Computed values

wurtzite GaAs (space group P63mc) was studied in PET-MAD-S 1.6 (machine-learned potential), where its V/N equals 23 Å³/atom. Experiment gives GaAs (F-43m) a volume of 22.59 Å³/atom (diffraction). Within PBE, trigonal B6As2PSb3 (space group P31m) is found to have a V/N of 16 Å³/atom. Within rVV10, InGaSe2 (space group Cm) is found to have a V/N of 27 Å³/atom. cubic Ga3InSb4 (space group P-43m) was studied in PET-OMat-S (machine-learned potential), where its V/N equals 32 Å³/atom. Within PBE, Mg2CaSn2S5 (space group I4/mmm) is found to have a V/N of 22 Å³/atom. ilmenite BiAgO3 was studied in r²SCAN+D4, where its V/N equals 15 Å³/atom. In the lab, BiAgO3 (R-3) shows a volume of 14.81 Å³/atom (diffraction). Within PBEsol+D3, tetragonal Zn2SO (space group P-4m2) is found to have a V/N of 15 Å³/atom. Within rVV10, GeBiSbTe4 (space group R3m) is found to have a V/N of 33 Å³/atom.